monoclinic ordered Al0.5In1.5S3 (Cm) was studied in WC (remark: doubtful: it includes the strain energy of another functional's geometry), where its E_f equals -0.66 eV/atom.
tetragonal barium zirconate (I4/mcm) was studied in r2SCAN, where its E_f equals -3.60 eV/atom. Experimentally, BaZrO3 (Pm-3m) has a formation enthalpy of -1780 kJ/mol (298 K, Barin's thermochemical tables).
Within SevenNet-l3i5 (machine-learned potential), orthorhombic Sc2TaAsO8 (Cmmm) is found to have an E_f of -2.61 eV/atom.
Within HSE06, tetragonal RbNa2CuS2 (I4/mmm) is found to have an E_f of -1.01 eV/atom.
tetragonal ZrSi3C4 (P-4m2) was studied in PBEsol, where its E_f equals -0.06 eV/atom.
Within SCAN, orthorhombic Ti3MoSi2 (Cmmm) (remark: doubtful: it includes the strain energy of another functional's geometry) is found to have an E_f of -0.57 eV/atom.
Within AM05, TlSe-type KInS2 is found to have an E_f of -0.87 eV/atom.
triclinic ScAl4Sb2P3 (P1) was studied in LDA, where its E_f equals -0.45 eV/atom.